{"compound": "ordered LiBr0.25Cl0.75", "space_group": "Pm-3m", "method": "DFT (PBEsol)", "volume [Å³/atom]": 17.2}
{"compound": "BP", "space_group": "P-6m2", "system": "neutral B-site vacancy (V_B) (site 2 of 2), phosphorus-rich, 36 atoms/cell", "method": "DFT (PBEsol)", "remark": "doubtful: it includes the strain energy of another functional's geometry", "defect formation energy [eV]": 3.85}
{"compound": "LaPd2Ge2", "space_group": "I4/mmm", "system": "Zr on the La site (Zr_La), 1 in every 5 substituted", "method": "DFT (r2SCAN)", "lattice constant a [Å]": 4.312, "lattice constant c [Å]": 10.19, "mean distance from the doped site to its 16 nearest neighbours [Å]": 3.277, "change in volume per atom [%]": -2.682}
{"compound": "VNbO4", "space_group": "I-4m2", "system": "(100) surface, 3.9 Å film", "method": "DFT (r2SCAN)", "ionization energy [eV]": 5.19}
{"compound": "CsPbBr3", "space_group": "I4/mcm", "method": "DFT (PBE)", "lattice constant a [Å]": 8.325, "lattice constant c [Å]": 12.15, "density [g/cm³]": 4.574, "mean distance to the nearest neighbour [Å]": 3.178, "mean distance from Pb to its 6 nearest neighbours [Å]": 3.032, "experiment": "CsPbBr3 (orthorhombic, Pnma): density 4.86 g/cm³"}
{"compound": "pyrite FeS2", "space_group": "Pa-3", "system": "(001) surface, 10.7 Å film", "method": "PET-OMat-S (machine-learned potential)", "surface energy [J/m2]": 0.97}
{"compound": "NiO", "space_group": "I4/mmm", "system": "Fe on the Ni site (Fe_Ni), +2.4% equibiaxial strain parallel to (001), Fe doping level 25%", "method": "DFT (PBE)", "remark": "not the ground state", "spin polarisation near the Fermi level [%]": -61.93}
{"compound": "YAuPb", "space_group": "F-43m", "method": "rev-vdW-DF2", "density of states within about 0.2 eV of the Fermi level [states/eV per atom]": 0.084}
{"compound": "ordered Mo0.75W0.25Se3", "space_group": "P4", "method": "PBE+D3(BJ)", "remark": "doubtful: the gap is so narrow that the bands may be inverted", "mean electron mass [m_e]": 0.30}
{"compound": "Pt2GeSi", "system": "(100) film, about 8 Å thick ({110} on the underlying tetragonal axes), with Ta for the outermost Ge", "method": "DFT (PBE)", "work function [eV]": 4.70}
{"compound": "HfSeTe", "space_group": "P3m1", "system": "two-dimensional crystal, 1L", "method": "rev-vdW-DF2", "density of states within about 0.2 eV of the Fermi level [states/eV per atom]": 0.154}
{"compound": "MnCo2", "space_group": "P-3m1", "system": "(0001) surface, 11.9 Å film", "method": "MEAM (force field)", "surface energy [J/m2]": 1.79}
{"compound": "Ba3SiO5", "space_group": "I4/mcm", "method": "DFT (PBEsol)", "volume [Å³/atom]": 16.2, "experiment": "volume 16.62 Å³/atom (diffraction)"}
{"compound": "CoAgCu3", "space_group": "Imm2", "method": "DFT (PBE)", "volume [Å³/atom]": 12.9}
{"compound": "BaPtSb", "space_group": "P-6m2", "system": "neutral Sb vacancy, 24-atom cell, from the pure elements", "method": "optB88-vdW", "remark": "doubtful: it includes the strain energy of another functional's geometry", "defect formation energy [eV]": 2.55}
{"compound": "TaWS4", "space_group": "Pm", "system": "two-dimensional crystal, 1L", "method": "r2SCAN+D3(BJ)", "density of states within about 0.2 eV of the Fermi level [states/eV per atom]": 0.379}
{"compound": "ordered Sb2Se1.5Te1.5", "system": "two-dimensional crystal", "method": "DFT (LDA)", "energy of formation [eV/atom]": -0.09}
{"compound": "Cs2HfCl6", "space_group": "Fm-3m", "method": "DFT (LDA)", "remark": "doubtful: it includes the strain energy of another functional's geometry", "energy of formation [eV/atom]": -2.24}
{"compound": "TiW3", "space_group": "Fm-3m", "method": "EAM (force field)", "energy of mixing from W and Ti in the Im-3m structure [meV/atom]": 165.9}
{"compound": "orthorhombic tridymite (SiO2)", "space_group": "C2221", "system": "(110) surface plane, 13.1 Å slab", "method": "HSEsol", "electron affinity [eV]": 4.49, "experiment": "SiO2 (amorphous): electron affinity 0.9 eV (300 K, approximate)"}
{"compound": "ordered In0.25Ga0.75Se0.5S0.5", "space_group": "P3m1", "system": "As on the Se site (As_Se) (site 2 of 2), 1 in every 8 substituted", "method": "PBE+D3(BJ)", "lattice constant a [Å]": 3.775, "lattice constant c [Å]": 15.59, "mean distance from the doped site to its 3 nearest neighbours [Å]": 2.406, "change in volume per atom [%]": -0.552}
{"compound": "ordered SnSe1.5S0.5", "system": "Ga on the Sn site (Ga_Sn) (next to 6 Se) in a sheet, 1 in every 12 substituted", "method": "DFT (PBEsol)", "work function [eV]": 6.24}
{"compound": "In3PSb2", "space_group": "Imm2", "system": "(010) surface plane, 20.1 Å slab", "method": "DFT (PBEsol)", "electron affinity [eV]": 4.39}
{"compound": "TaGe2", "space_group": "P6222", "method": "vdW-DF-cx", "density of states within about 0.2 eV of the Fermi level [states/eV per atom]": 0.373}